SbGaO3 (space group Pm-3m)
functional: DFT-r2SCAN
computed electronic band gap: 1.33 eV

tetragonal CsK₂MnS₄ (space group I4̄2m)
functional: WC
largest single-site spin moment (m_max): 1.718 Bohr magnetons

PtPdNi2SiGe3 (space group Pm), -0.8% uniaxial strain along [001]
functional: DFT-r2SCAN
atomic volume: 14.4 Å^3/atom

trigonal SrMgAg₂In₂ (space group P3̄m1), -0.5% biaxial strain parallel to (0001)
functional: DFT-r2SCAN
density of states within about 0.2 eV of the Fermi energy: 0.393 states/eV per atom
mean biaxial stress (tension positive): -0.710 GPa

tetragonal K₂TeI₂Br₂ (space group P4₂/mnm)
functional: DFT-r2SCAN
energy relative to the Fmmm ordering: 12.77 meV atom⁻¹

tetragonal Ca₅Bi₂O₂ (space group P4/mmm)
functional: GW (G0W0@HSE06)
computed direct band gap: 1.966 eV
median photon energy of the optical transitions: 5.207 eV

NiSn2 (space group I4/mcm)
functional: DFT-r2SCAN
density of states within about 0.2 eV of the Fermi energy: 0.426 states/eV per atom

PbFCl-type lanthanum fluorosulfide, -0.5% biaxial strain parallel to (001)
functional: DFT (LDA)
atomic volume: 18.1 Å^3/atom
experiment: unstrained LaSF (P4/nmm): volume 18.96 Å³/atom (diffraction)

orthorhombic Lu₂Co₃NiSi₄ (space group Ibam), Ibam chemical order, 25% hetero-pairs
functional: r²SCAN+rVV10
density of states within about 0.4 eV of the Fermi energy: 0.545 states/eV per atom

monoclinic Hg₃ZnTe₄ (space group Pc)
functional: DFT-PBEsol
atomic volume: 32.7 Å^3/atom

trigonal strontium metaniobate (space group P3̄1m), -0.8% biaxial strain parallel to (0001)
functional: DD-r²SCANH
computed direct band gap: 6.343 eV
experiment: unstrained SrNb2O6 (P21/c): band gap 4.18 eV (powder, UV-vis diffuse reflectance absorption edge)

tetragonal MnPd₂PtNi₄ (space group P4/mmm)
functional: MACE-MPA-0 (machine-learned potential)
polycrystalline shear modulus in the Voigt-Reuss-Hill approximation: 76.84 GPa
Hill-averaged Young's modulus: 201.4 GPa
elastic tensor component C11: 247.0 GPa
elastic tensor component C12: 133.4 GPa
elastic tensor component C13: 152.2 GPa
elastic tensor component C33: 226.9 GPa

monoclinic MgSn₃PbSe₅ (space group Cm), uniaxial [001] strain of +0.5%
functional: DFT-r2SCAN
atomic volume: 26.8 Å^3/atom

titanium disulfide, sheet, +2% in-plane biaxial strain
functional: DFT-PBEsol
IP: 5.82 eV

Fe2Li6CuAg (space group Cm)
functional: v2-sregTM
density of states within about 0.2 eV of the Fermi energy: 0.469 states/eV per atom
DOS spin polarization near E_F: -31.47 %
largest single-site spin moment (m_max): 2.650 Bohr magnetons

beta-TaNO, P = 10 GPa
functional: DD-PBE0
computed direct band gap: 3.138 eV
experiment: TaNO (P21/c) at ambient pressure: smallest direct gap 2.67 eV (powder, optical)

monoclinic Pt₄NiCu₅ (space group C2/m)
functional: DFT-PBEsol
heat of formation: -0.10 eV atom⁻¹

rhombohedral Zn₂HfSiO₆ (space group R3)
functional: HISS
computed electronic band gap: 6.56 eV

orthorhombic Ca₂Al₃Ga₅ (space group Amm2)
functional: DFT-r2SCAN
longest Ga bond length in the first coordination shell: 2.615 Å

BaIn2B2O7 (space group Cmcm)
functional: DFT-HSE06
crystallographic density D_x: 4.857 g/cm3
mean distance to the closest neighbouring atom: 1.703 Å
unit-cell edge length a: 12.55 Å
lattice parameter b: 8.674 Å
c-axis lattice parameter: 6.288 Å
⟨d_NN⟩ (In site, 4-fold coordination): 2.065 Å

trigonal HfW₄Si₃C₈ (space group P3m1)
functional: DFT-r2SCAN
density of states within about 0.4 eV of the Fermi energy: 0.402 states/eV per atom

tetragonal CaCoSb₂ (space group P4/nmm), P = 6 GPa
functional: DFT (LDA)
density of states within about 0.2 eV of the Fermi energy: 0.587 states/eV per atom
DOS spin polarization near E_F: 9.11 %
largest single-site spin moment (m_max): 0.459 Bohr magnetons
orbital moment of the most magnetic element: 0.033 Bohr magnetons

tetragonal Y₂AuPt₃ (space group P4mm)
functional: DFT-r2SCAN
remark: without LO-TO splitting
ω_max(Γ): 176 cm-1

B2 strontium oxide, P = 5 GPa
functional: PBEsol+D3
computed direct band gap: 2.606 eV
experiment: SrO (NaCl type, Fm-3m) at ambient pressure: smallest direct gap 5.79 eV (single crystal, 2 K, direct gap at X point)